Computed values

formula	space group	experimental value	functional	remark	volume per atom [Å³/atom]
Rb2InBiBr5Cl	P1	-	HSE06	-	40.4
In8N4P2SbAs	No. 1	-	PBEsol	-	21.3
FeRhPdZn	No. 216	-	r2SCAN+rVV10	-	13.4
double perovskite Ba2CaTeO6	-	-	PBEsol	-	14.7
Lu4C3	No. 220	-	PET-OMat-S (machine-learned potential)	-	16.0
Hg3SSe2	No. 36	-	PBEsol	-	27.8
MnSiGe	No. 42	-	r2SCAN	-	12.6
SrAlGaS4	I222	-	PBEsol	-	22.8
Sb4As2TeS3	No. 8	-	r2SCAN+D3(BJ)	-	26.0
Al4SnSiSe2	I-4	-	r2SCAN-L	-	25.0
K2NaCdF6	No. 87	-	PET-MAD-S 1.6 (machine-learned potential)	-	15.5
VGaO3	No. 63	-	MACE-MPA-0 (machine-learned potential)	not the ground state	10.5
Ni2CuSn4	No. 166	-	PET-MAD-S 1.6 (machine-learned potential)	-	18.7
Bi4Sb2Se9	P-1	-	PET-OMat-S+D3(BJ) (machine-learned potential)	-	27.7
Ti6AlSnC2	No. 225	-	r2SCAN	-	14.8
Sc6TeSSe	Cm	-	PBEsol	-	20.6
Y4AsP2Sb	Cmmm	-	r2SCAN	-	25.1
Mn3IrSi	No. 198	-	r2SCAN	doubtful	14.4
Sc3Ir2Cu	No. 10	-	PBEsol	-	16.3
ilmenite-type ZnSnO3	No. 148	-	MACE-MPA-0 (machine-learned potential)	-	11.9
CsZn2BO3Cl2	No. 155	-	r2SCANh	-	23.1
LaTaO4	No. 13	LaTaO4 (Cmc21): volume = 13.63 Å³/atom (diffraction)	r2SCAN	-	13.8
HfZrCo2Zn	No. 44	-	PET-OMat-S (machine-learned potential)	-	15.7
TiFe2Co5	I4/mmm	-	PET-OMat-S (machine-learned potential)	-	11.7
Rh4NiIn5	No. 123	-	r2SCAN+rVV10	-	16.0
Na2Li2V4SeS7	No. 8	-	HSE06	-	15.4
HfZr2S2Se4	No. 8	-	rVV10	-	25.0
Fe2SSe	P4mm	-	r2SCAN+D3(BJ)	-	16.9
Co3AgCu3	R3m	-	EAM (force field)	-	12.5
ZrSiSe4	No. 88	-	PBEsol	-	21.7
Ta2CrS6	P-31m	-	r2SCAN+D3(BJ)	-	19.3
Pt4Ag2Se3S3	No. 156	-	PBEsol	-	18.9